Calculated properties

| compound | symmetry | case | functional | volume [Å³/atom] | measured |
|---|---|---|---|---|---|
| Mg₂GeSiN₄ | Pmn2₁ | - | r²SCAN | 11.1 | - |
| NbZrP | Pnma | - | r²SCAN | 17.1 | volume 17.08 Å³/atom (diffraction) |
| Al₄SbAs₃ | P4̄3m | - | r2SCAN+rVV10 | 24.3 | - |
| Al₃Hf₂ | Fdd2 | - | r²SCAN | 17.9 | - |
| Sn₃Fe | Cmce | - | r²SCAN | 22.8 | - |
| CsBe₄B₃O₉ | Pnma | - | r²SCAN | 10.7 | - |
| Nb₂TiBi₂PbSrO₁₂ | I4mm | - | r2SCAN+rVV10 | 13.0 | - |
| Mg8V5O16 | C2/m | - | r2SCAN+U | 10.0 | - |
| CaNaAsO₄ | Pnma | - | r²SCAN | 14.2 | volume 14.32 Å³/atom (173 K, diffraction) |
| ScSb2 | I4/mcm | - | r²SCAN | 25.0 | - |
| FeMn₃ | Pmmm | - | r²SCAN | 13.2 | - |
| In₈Sc₇LaSe₁₆ | C2/m | - | HSEsol | 25.4 | - |
| Bi₃Pt₂As | Pm | without spin polarization | r²SCAN | 24.8 | - |
| NaCa2GeO4F | P1 | - | HSE | 14.1 | - |
| Tm7ScTa8C16 | P-1 | - | r²SCAN | 12.6 | - |
| NiMn₃ | P6₃/mmc | - | r²SCAN | 13.0 | - |
| TiP-type HfP | - | - | r²SCAN | 18.0 | - |
| GaTa₄Si | I422 | - | r²SCAN | 16.4 | - |
| half-Heusler RuZrTe | - | - | r²SCAN | 20.8 | - |
| AgBrF₅ | P1̄ | - | r2SCAN+D4 | 15.8 | - |
| Pd5ZnS | P4/mmm | - | r²SCAN | 14.9 | - |
| Mn₃Mg₂O₇ | P1̄ | - | r²SCAN | 10.6 | - |
| YWB4 | Pbam | - | r²SCAN | 10.6 | - |
| Zn₃Rb₂S₄ | Ibam | - | r2SCAN+rVV10 | 23.4 | - |